First-principles data

Ga3Se2S, sheet by PBE → calculated E_g^dir 2.069 eV
ilmenite-type TaLiO3 in R-3 by PBE → calculated E_g^dir 4.483 eV [measured: TaLiO3 (R3c): smallest direct gap 4.9 eV (298 K)]
Zn5MgO6 in P3m1 by HSE06@PBE → calculated E_g^dir 2.802 eV
AuI, freestanding sheet by revPBE+D3(BJ) (remark: doubtful: it relaxed to a cell whose proportions differ from the given one's by over 8%) → calculated E_g^dir 1.881 eV
InBNP in P3m1 by HSE06 → calculated E_g^dir 0.624 eV
YAlO3 in R-3 by mBJ → calculated E_g^dir 6.371 eV
ZnMgO2 in R-3m by HSE06@PBE → calculated E_g^dir 4.542 eV [measured: ZnMgO2 (alloy, P63mc): band gap 4.5 eV (film)]
BaCaZr2O6 in Amm2 by PBE+rVV10L → calculated E_g^dir 3.718 eV
phenacite-type Ge3N4, (0001)-plane biaxial strain: +3% by PBEsol → calculated E_g^dir 1.348 eV
Cd2HgSeTe2 in Imm2 by PBE (remark: doubtful: the gap is so narrow that the bands may be crossed or inverted) → calculated E_g^dir 0.131 eV
anatase TiO2 in I41/amd, -1% axial strain in the [001] direction by GW (G₀W₀@PBE) → calculated E_g^dir 3.989 eV [measured: unstrained TiO2 (anatase, I41/amd): smallest direct gap 3.98 eV (experiment quoted from earlier work)]
MgZnF4 in Cmmm, +3% shear strain between [010] and [001] by PBEsol → calculated E_g^dir 4.763 eV
InCdGaO4 in R3m, under 7.5 GPa pressure by HSE06 → calculated E_g^dir 2.412 eV
NaF in Fm-3m, cell parameters taken from AgF by HSE06 → calculated E_g^dir 7.637 eV [measured: unstrained NaF (NaCl structure, Fm-3m): band gap 11.6 eV]
zinc-blende ZnS in F-43m by B3LYP → calculated E_g^dir 3.547 eV [measured: band gap 3.67 eV (cubic, 298 K)]
ZrSnS2Se2 in P3m1 by GW (G₀W₀@PBE) → calculated E_g^dir 1.950 eV